Simulation summary

When Nb2O5 (No. 59) is calculated with SevenNet-0+D3(BJ) (machine-learned potential), the formation energy is -2.53 eV/atom. As measured, Nb2O5 (phase not stated) has a formation enthalpy of -1905 kJ/mol (298 K).

We ran DFT-LDA on Y2Sc2InN5 (R3m) (remark: doubtful: it includes the strain energy of another functional's geometry) and found that its formation energy is -1.78 eV/atom.

When BN (F-43m) is calculated with DFT-LDA, the formation energy is -1.57 eV/atom. Experiment gives it a formation enthalpy of -266.9 kJ/mol (powder, 298.15 K, fluorine bomb calorimetry).

When Na2Br3 (No. 167) is calculated with r2SCAN meta-GGA, the formation energy is -1.32 eV/atom.

We ran MACE-MPA-0 (machine-learned potential) on NiZn (P-6m2) and found that its formation energy is -0.15 eV/atom.

When Sn3InAu (No. 9) is calculated with DFT (PBE), the formation energy is -0.09 eV/atom.

When ZrSnSr2O6 (No. 38) is calculated with MACE-MPA-0 (machine-learned potential), the formation energy is -2.85 eV/atom.

When ZnAg6Si (No. 25) is calculated with WC, the formation energy is 0.04 eV/atom.